First-principles data

## BaHfSb2O8 in No. 12, under biaxial strain of +0.75% in the (001) plane
GLLB-SC results
calculated E_g (direct): 5.443 eV

## Ba5Pt2Sn in No. 140
GGA-PBEsol results
lowest Γ-point phonon frequency excluding acoustic modes (imaginary reported as negative): 36.57 cm⁻¹

## Ti8Ru3Cu5 in No. 99
GGA-PBEsol results
C33: 211.1 GPa
C44: 85.17 GPa
Poisson's ratio (Hill): 0.327
longitudinal wave velocity of the polycrystalline aggregate: 5.755 km/s
transverse sound velocity v_t of the polycrystalline aggregate: 2.916 km/s
Debye temperature (elastic): 403.4 K

## Cd3ZnS4 in No. 166
DFT-LDA results
remark: doubtful: it includes the strain energy of another functional's geometry
formation energy from the elements: -0.6 eV atom⁻¹

## BeZn3S4 in No. 215
HSEsol results
calculated energy band gap: 4.0 eV

## Cd2Zn2SeTe3 in P-4m2
AK13 results
m_e*: 0.17 m_e

## HgZn5Se2Te4 in No. 156
HSE results
V/N: 28 Å³ per atom

## SrO2 in No. 15
M06-SX results
calculated E_g (direct): 5.947 eV

## ZrCoAs in No. 129, fixed ZrIrAs cell
OFR2 results
calculated energy band gap: 0.0 eV

## HfMo3N2 in P4mm
PET-OMat-S (machine-learned potential) results
arithmetic mean of the Voigt and Reuss shear moduli: 123.7 GPa
aggregate Young's modulus Y (VRH): 320.3 GPa
C11: 391.0 GPa
C12: 202.4 GPa
C13: 172.4 GPa
C33: 462.7 GPa

## orthorhombic antiperovskite Ca3SiO in No. 62, at 3 gigapascals
HSE results
V/N: 20 Å³ per atom
observed: Ca3SiO (Pnma) at ambient pressure: volume 20.98 Å³/atom (diffraction)

## SnTaO3 in No. 5
r²SCAN results
smallest first-neighbour distance of tantalum: 1.930 Å
longest Ta–X distance (X = first-shell neighbor): 2.021 Å